α-Ti by r2SCAN+D3 -> c33 204 GPa, c44 52.5 GPa, c66 52.5 GPa; vs experimental value: C33 = 181 GPa (hcp alpha, single crystal, ultrasonic), C44 = 46.7 GPa (hcp), C66 = 35 GPa (hcp)
LiGdF4 [I41/a] by PBE+D3 -> c33 149 GPa, c44 35.5 GPa, c66 24.4 GPa
hcp Cd by rVV10 -> c33 37.9 GPa, c44 7.0 GPa, c66 7.9 GPa; vs experimental value: C33 = 51.3 GPa (hcp, single crystal), C44 = 20.4 GPa (single crystal, 298 K), C66 = 37.74 GPa (single crystal, 300 K)
cubic perovskite GeO₃Sr by r2SCAN+rVV10 -> c33 343 GPa, c44 166 GPa, c66 166 GPa